DFT results

[an optimally tuned hybrid with spin-orbit coupling] vacancy-ordered double perovskite Rb2TiCl6 (Fm-3m): theoretical energy gap = 5.13 eV
[AMSET without the carriers' screening of phonons (r2SCAN's bands fitted to HSE06's, with spin-orbit coupling)] Sn5TeS4 (#36): AMSET-predicted Seebeck coefficient α at nh = 10¹⁹ cm⁻³ and T = 600 K = 261 μV K⁻¹, inverse hole lifetime due to polar phonons in the impurity-free crystal at 600 K = 97.7 per ps
[a fit to the RPA's screening (on r2SCAN's bands)] PbGeTeSe (#160): inverse screening length μ = 1.19 Å⁻¹
[r2SCAN] ZrTa5C5 (#12): E_form = -0.74 eV atom⁻¹
[r2SCAN+rVV10] Ir3Ge2Te (#62) (remark: with spin-orbit coupling): energy relative to competing phases = 159 meV per atom
[r2SCAN] strontium lutetium oxide (#63): V/N = 14.1 Å3/atom
[r2SCAN] La2AlBr3 (#164), (0001) face: γ_surf = 0.03 J/m^2
[r2SCAN+rVV10] 2H-copper scandium oxide: V/N = 12.6 Å3/atom [lab value: volume 12.77 Å³/atom (50 K, diffraction)]
[r2SCAN+D4] W2Si3As3S4 (#149): V/N = 21.3 Å3/atom
[r2SCAN+U] CuPt2SnO7 (P-1): V/N = 11.2 Å3/atom
[r2SCAN] KCaMoReO8 (#13): V/N = 14.5 Å3/atom
[r2SCAN] LaWB4 (#55): theoretical energy gap = 0.10 eV
[HSE06] LaAcAl2O6 (#123): E_form = -3.42 eV atom⁻¹
[r2SCAN+rVV10] Ge3TeSe2 (#156): bulk elastic modulus = 40 GPa
[PBEsol] NbCoB4 (#65): E_form = -0.47 eV atom⁻¹
[r2SCAN] Zn2GeSe4 (#121): E_form = -0.61 eV atom⁻¹